{"formula": "V", "sg": "Im-3m", "xc": "DFT-PBE", "volume [Å³/atom]": 13.5, "experiment": "volume = 13.85 Å³/atom (diffraction)"}